{"formula": "L12 Ni3Mn", "sg": "Pm-3m", "xc": "revTPSS", "net spin moment [μB/atom]": 1.2, "lab value": "saturation moment per atom = 1.1 μB (Cu3Au type, 0 K, ordered)"}
{"formula": "1T-SnSe2", "sg": "P-3m1", "xc": "SCAN", "theoretical energy gap [eV]": 0.5, "lab value": "band gap = 1.0 eV (CdI2 type (C6), indirect)"}
{"formula": "ScTe2Sb3Se", "sg": "R3m", "xc": "vdW-DF-C09", "theoretical energy gap [eV]": 0.0}
{"formula": "CoFe", "sg": "Cmmm", "xc": "DFT (PBE)", "electronic DOS g(E_F) [states/eV per atom]": 0.837, "mean Fermi speed [10⁵ m/s]": 3.765, "degree of spin polarisation around E_F [%]": -62.06, "maximum local spin moment [Bohr magnetons]": 2.618, "energy per atom referenced to the Imma structure [meV atom⁻¹]": 25.43, "lab value": "Fe0.5Co0.5 (B2, Pm-3m): ordered moment = 3 μB (for Fe, ordered alloy, approximate value, polarised neutron diffraction)"}
{"formula": "Li2TaNbO6", "sg": "Amm2", "case": "-0.75% biaxial strain in the (100) plane", "xc": "DFT (PBEsol)", "strain-induced change in total energy [meV atom⁻¹]": 0.781, "⟨σ_∥⟩ (tension positive) [GPa]": -0.874}
{"formula": "AuCu3-type lanthanum tristannide", "xc": "PBE+D3", "atomic volume [Å³ per atom]": 28, "lab value": "volume = 27.34 Å³/atom (diffraction)"}
{"formula": "WTiO4", "sg": "Cmmm", "xc": "DFT (PBEsol)", "atomic volume [Å³ per atom]": 11}
{"formula": "1T-HfSe2", "sg": "P-3m1", "case": "-1.5% biaxial strain in the (0001) plane", "xc": "PBE+D3(BJ)", "frequency of the lowest Γ-point optical mode (negative values denote imaginary frequencies) [cm-1]": 98.70}
{"formula": "rhombohedral antimony selenide", "xc": "PET-OMAD-S+D3(BJ) (machine-learned potential)", "modulus of rigidity (Hill average) [GPa]": 23.17, "aggregate Young's modulus Y (VRH) [GPa]": 60.13, "C11 [GPa]": 82.92, "C12 [GPa]": 28.68, "C13 [GPa]": 38.47, "C33 [GPa]": 68.51}
{"formula": "ZrTi3Si8", "sg": "Cm", "xc": "DFT (PBEsol)", "lattice parameter a [angstrom]": 7.120, "cell length b [angstrom]": 7.165, "lattice parameter c [angstrom]": 7.080, "theoretical density [g/cm³]": 4.365, "average nearest-neighbor distance [angstrom]": 2.497, "angle β between the conventional lattice vectors a and c [°]": 104.6}
{"formula": "Pt3TeSSe4", "sg": "Cm", "case": "at 2 gigapascals", "xc": "r²SCAN+D3(BJ)", "average DOS within approximately ±0.2 eV of the Fermi level [states/eV per atom]": 0.169}
{"formula": "B2 AlNi", "sg": "Pm-3m", "xc": "r2SCAN meta-GGA", "theoretical energy gap [eV]": 0.0, "lab value": "band gap = 0 eV (CsCl structure, metallic, no gap)"}
{"formula": "CdSn2GeO4", "sg": "Cm", "xc": "rev-vdW-DF2", "formation enthalpy [eV/atom]": -1.3}
{"formula": "CuCo5S8", "sg": "F-43m", "case": "biaxially strained by +0.5% in the (111) plane", "xc": "DFT (PBEsol)", "average DOS within approximately ±0.4 eV of the Fermi level [states/eV per atom]": 0.560, "strain-induced change in total energy [meV atom⁻¹]": 0.389, "⟨σ_∥⟩ (tension positive) [GPa]": 0.952}
{"formula": "AgTlSe2", "sg": "I-4m2", "xc": "r2SCAN meta-GGA", "theoretical density [g/cm³]": 7.728, "average nearest-neighbor distance [angstrom]": 2.746, "lattice parameter a [angstrom]": 3.636, "lattice parameter c [angstrom]": 15.29, "average distance from the Se site to its 2 nearest neighbors [angstrom]": 2.577}
{"formula": "SnBi2Te4", "case": "sheet", "xc": "WC", "electron affinity [eV]": 4.4}